Computed values

| Formula | Space group | Case | Method | Remark | Result | experiment |
|---|---|---|---|---|---|---|
| Ga<sub>2</sub>TeS | P3m1, no. 156 | P3m1 ordered phase, 17% dissimilar pairs | HSE06+D3 | - | density 4.718 g/cm³; mean distance to the nearest neighbour 2.465 Å; lattice constant a 3.839 Å; lattice constant c 33.00 Å | - |
| Li2 Mg1 Si1 Te4 | I$\bar{4}$, no. 82 | - | GGA-PBEsol | - | bulk modulus 27 GPa | - |
| Ni<sub>2</sub>In<sub>3</sub> | P-3m1, no. 164 | +1.5% [11-20] uniaxial strain, lateral dimensions fixed | GGA-PBEsol | - | theoretical band gap 0.00 eV | - |
| VGe2 | I4/mmm | - | WC | - | density of states within about 0.2 eV of the Fermi level 0.435 states/eV per atom; mean Fermi velocity 4.779 10⁵ m/s | - |
| LuAgS2 | I41md | at 1.5 GPa | HSE | - | change in volume -2.168 % | - |
| ScSb<sub>3</sub>Se<sub>4</sub>Te<sub>2</sub> | - | sheet, uniaxial ΔL/L<sub>0</sub> = +3% along the in-plane direction orthogonal to a shortest lattice vector | HSE | doubtful | electron affinity 4.68 eV | - |
| Mg<sub>4</sub>Zr<sub>4</sub>CuPd<sub>7</sub> | Cm, no. 8 | - | optPBE-vdW | - | density of states within about 0.4 eV of the Fermi level 0.659 states/eV per atom | - |
| RaO (radium oxide) | P6<sub>3</sub>/mmc, no. 194 | - | HSE | - | bulk modulus 66 GPa | - |
| AgAlO<sub>2</sub> (silver aluminium oxide) | P6<sub>3</sub>/mmc, no. 194 | sheared by +2.4% between the [11-20] and [1-100] axes | r²SCAN | doubtful: two programs disagree under PBEsol | hole mass (harmonic mean over directions) 2.575 m_e | - |
| Li<sub>3</sub>AsO<sub>4</sub> (lithium orthoarsenate) | P-43n, no. 218 | +3% equibiaxial strain in (001), other strain components zero | PBE0-1/3 | - | theoretical smallest direct gap 7.408 eV; median energy of the optical transitions 13.79 eV | - |
| ZnTe | P6422 | -1% biaxial strain in the (10-10) plane | bond-order (force field) | - | volume 24.4 Å³ per atom | unstrained ZnTe (F-43m): volume 28.22 Å³/atom (diffraction) |
| Ga<sub>5</sub>As<sub>2</sub>Sb<sub>3</sub> | R3m, no. 160 | biaxial ε<sub>∥</sub> = -0.75%, (0001) plane | r²SCAN | - | volume 26.1 Å³ per atom | - |
| SrFeSn<sub>3</sub> | I4mm, no. 107 | - | PET-OMat-S (machine-learned potential) | - | shear modulus (Hill average) 21.23 GPa; Young's modulus (Hill average) 56.36 GPa; elastic constant C11 95.51 GPa; elastic constant C12 30.10 GPa; elastic constant C13 39.31 GPa; elastic constant C33 81.97 GPa | - |
| Fe6GaTl | P4/mmm | -0.75% biaxial strain in the (001) plane | CHGNet 0.3.0 (machine-learned potential) | doubtful: it relaxed to a cell whose proportions differ from the given one's by over 8% | volume 13.4 Å³ per atom | - |
| Cu<sub>2</sub>CoAlO<sub>4</sub> | P-3m1, no. 164 | - | CHGNet 0.3.0 (machine-learned potential) | - | elastic constant C44 16.99 GPa; Poisson's ratio (Hill average) 0.376; longitudinal speed of sound in a polycrystal 5.881 km/s; transverse speed of sound in a polycrystal 2.625 km/s; elastic Debye temperature 406.1 K | - |
| Ti<sub>2</sub>MoGe<sub>6</sub> | C222, no. 21 | biaxial ε<sub>∥</sub> = +0.5%, (001) plane | SevenNet-l3i5 (machine-learned potential) | - | volume 16.1 Å³ per atom | - |
| Pb<sub>2</sub>RuTaO<sub>6</sub> | P4/mmm, no. 123 | +2% equibiaxial strain in (110), other strain components zero | AM05 | - | theoretical band gap 0.00 eV | - |
| Ba<sub>3</sub>GeO | Pm-3m, no. 221 | in the unit cell of Ba<sub>3</sub>SnO | DFT-LDA | - | bulk modulus 39 GPa | - |
| InAlN<sub>2</sub> | Pmc2<sub>1</sub>, no. 26 | - | PET-OMAD-S (machine-learned potential) | - | energy of formation -0.73 eV per atom | - |
| MnIrCoSn | F-43m, no. 216 | [110] axis strained uniaxially by +2% | GGA-PBEsol | - | density of states within about 0.2 eV of the Fermi level 0.274 states/eV per atom; mean Fermi velocity 5.934 10⁵ m/s; spin polarisation near the Fermi level 86.81 %; largest spin moment on one atom 3.414 μB; energy relative to the unstrained cell 3.228 meV/atom; uniaxial stress, positive in tension 3.746 GPa | - |
| Pd<sub>2</sub>ScTe<sub>3</sub> | P-3m1, no. 164 | - | GGA-PBEsol | - | volume 23.1 Å³ per atom | - |
| ZrTaNi<sub>2</sub>Ge<sub>4</sub> | P4mm, no. 99 | sheared by +3.6% between the [001] and [100] axes | r²SCAN | - | density of states within about 0.2 eV of the Fermi level 0.744 states/eV per atom; energy relative to the unstrained cell 6.694 meV/atom; shear stress 3.865 GPa | - |
| Fe<sub>8</sub>Co<sub>4</sub>PbGe<sub>3</sub> | P-43m, no. 215 | - | HISS | - | density of states within about 0.4 eV of the Fermi level 0.284 states/eV per atom; spin polarisation near the Fermi level -34.95 %; largest spin moment on one atom 3.284 μB | - |
| Co<sub>4</sub>Ni<sub>3</sub> | Cm, no. 8 | - | PET-OMat-S (machine-learned potential) | - | energy of formation 0.00 eV per atom | - |